DFT results

At the GGA-PBEsol level, Ga7P4N3 [#160] shows an enthalpy of formation of -0.23 eV atom⁻¹.
At the HSE level, LaGeAl3 [#107] shows an enthalpy of formation of -0.44 eV atom⁻¹.
At the r²SCAN level, ordered Cs0.5K1.5AuBi [#6] shows a mean interatomic distance between bismuth and its 2 nearest neighbouring atoms of 2.746 Å.
According to HSE, CrPt2Ni [#123] has a near-Fermi-level density of states (DOS, window half-width ≈ 0.4 eV) of 0.498 states/eV per atom, a DOS spin polarization near EF of 5.98 % and a largest atomic spin magnetic moment of 3.429 Bohr magnetons.
At the r²SCAN level, CdHfN2 [R-3m] shows a harmonic mean of the directional hole effective masses of 0.509 m_0.
According to GGA-PBEsol, ordered Mg0.375Cd0.125Zn0.5Se [#156] has an average electron effective mass of 0.11 m_0.
At the r2SCAN0 level, InAsSSe3 [#1] shows a mean atomic volume of 28.7 Å3/atom.
According to r²SCAN, Hf3Ge3N8 [R-3m] has a static k value of 24.1.
According to GGA-PBEsol, CaNi3Zn2 [#191] has a lowest optical-branch frequency at the BZ center (negative for an imaginary mode) of 62.63 cm^-1, a ρph(300 K) in the ab plane of 25.30 micro-ohm cm, an e-ph resistivity at room temperature (I ∥ c) of 5.139 micro-ohm cm, an electron-phonon coupling constant λ of 0.229 and an electronic MFP λe (T = 300 K) of 10.78 nm.
At the GGA-PBEsol level, 27R-SiC [#160] (-1.5% strain applied along the [1-100] axis) shows a lowest optical-branch frequency at the BZ center (negative for an imaginary mode) of 97.30 cm^-1.
At the r2SCAN+rVV10 level, WMo2Se2Te4 [#156] (-1% biaxial strain parallel to (0001)) (remark: without LO-TO splitting) shows a top zone-centre optical mode of 297 cm^-1.
According to HSE, B2GaAl2N5 [#119] has a calculated minimum direct energy gap of 4.434 eV.
At the BEEF-vdW level, MgRuCuSn [#216] shows a C44 of 71.65 GPa and a Hill-averaged Poisson ratio of 0.374.
According to r2SCANh, ordered SnGe1.5Si0.5N4 [#160] has a calculated minimum direct energy gap of 2.735 eV.
At the GGA-PBEsol level, NiSnF6 [#148] (-2% strain applied along the [0001] axis) shows a mean atomic volume of 13.1 Å3/atom. When unstrained NiSnF6 (R-3) is measured, the volume is 13.18 Å³/atom (diffraction).
According to r²SCAN, Ag2CdSiO4 [#121] has a mean atomic volume of 14.1 Å3/atom.
At the r2SCAN+SOC level, TiTa2VC2 [#6] shows a near-Fermi-level density of states (DOS, window half-width ≈ 0.2 eV) of 0.386 states/eV per atom.
According to r2SCAN+D3(BJ), HfS3 [#11] (+3% strain applied along the [010] axis) has a lowest optical-branch frequency at the BZ center (negative for an imaginary mode) of 73.50 cm^-1.
At the PET-OMAD-S (machine-learned potential) level, Ta2Si [#140] (remark: without LO-TO splitting) shows a top zone-centre optical mode of 408 cm^-1.
At the WC level, LiNbPtZn [F-43m] shows a harmonic mean of the directional hole effective masses of 0.215 m_0.
According to PET-OMat-S (machine-learned potential), La2PtCuN [#123] has a lowest optical-branch frequency at the BZ center (negative for an imaginary mode) of 33.49 cm^-1.
At the GGA-PBEsol level, Mg2Zn2STe3 [Pmm2] (+1% uniaxial strain along [100]) shows an elastic strain energy of 0.441 meV atom⁻¹ and a uniaxial stress (+ tensile, − compressive) of 0.505 GPa.
At the r²SCAN level, W5Nb3 [P-4m2] (remark: doubtful) shows a near-Fermi-level density of states (DOS, window half-width ≈ 0.2 eV) of 0.763 states/eV per atom.
According to r²SCAN, KLaSeTe [R3m] has a mean atomic volume of 35.7 Å3/atom.